compound  symmetry  system  experiment  theory  remark  largest local magnetic moment (spin contribution) [μB]
MnP2FeO6  R3  -1.5% biaxial strain in the (0001) plane  -  r²SCAN  -  4.485
NaMnTaO4  P4_122  -  -  PBE+U  -  4.600
CrSBr  -  sheet, +1.2% uniaxial strain in its plane, at right angles to a shortest lattice vector  -  HSE  -  2.878
CuSnO2  I4mm  -  -  PBE+D3(BJ)  doubtful  0.129
Co2NiPO7  Cm  -  -  PBE+U  -  3.000
O3-NaRuO2  -  -4.5% strain along [0001], no Poisson relaxation  -  r²SCAN  -  0.860
AgMn4O8  R-3m  -  -  MS2  -  2.536
Hg2NiOF4  Cmc2_1  -  -  PBE+U  -  1.830
NaFeF3 (sodium iron trifluoride)  Cmcm  antiferromagnetic order between adjacent (110) planes  NaFeF3 (Pnma): ordered moment = 4.242 μB (for Fe, powder neutron diffraction)  PW91  -  3.676
CaMnSe2  I41/amd  -  -  DFT-LDA  -  4.588
CuFeRh2F12  P-1  -  -  GGA-PBE  -  3.791
MnI2 (manganese diiodide)  -  sheet  -  GGA-PBE  not the ground state  4.647
MnPS3 (manganese thiophosphate)  -  sheet  -  r²SCAN  not the ground state  4.330
Na7Ni5AgO10  Cm  -  -  r²SCAN  -  1.030
TiCl2 (titanium(II) chloride)  Fm-3m  -  -  DFT-LDA  -  2.103
Ba2RuSnO6  P4/mmm  -  -  HSE  -  1.449